Simulation summary

- NaGaAs (space group C2/m), at 1.5 GPa: r²SCAN atomic volume 22.3 Å³ per atom
- Ca2SrCl6 (space group P-62m): r²SCAN atomic volume 23.8 Å³ per atom
- monoclinic LaS2: GGA-PBEsol atomic volume 22.2 Å³ per atom [expt.: LaS2 (Pnma): volume = 22.93 Å³/atom (diffraction)]
- ZnS (space group P4_2/mnm): HSE06 atomic volume 21.0 Å³ per atom [expt.: ZnS (8-layer polytype, P63mc): volume = 19.71 Å³/atom (diffraction)]
- TiSnSe4 (space group P-3m1): optB86b-vdW atomic volume 24.0 Å³ per atom
- Ti2TaAl3 (space group P2/m): MACE-MPA-0 (machine-learned potential) atomic volume 16.2 Å³ per atom
- Y2Pd4AlGa3 (space group Amm2): GGA-PBEsol atomic volume 17.9 Å³ per atom
- LuRuZn2 (space group I4/mmm): rev-vdW-DF2 atomic volume 16.1 Å³ per atom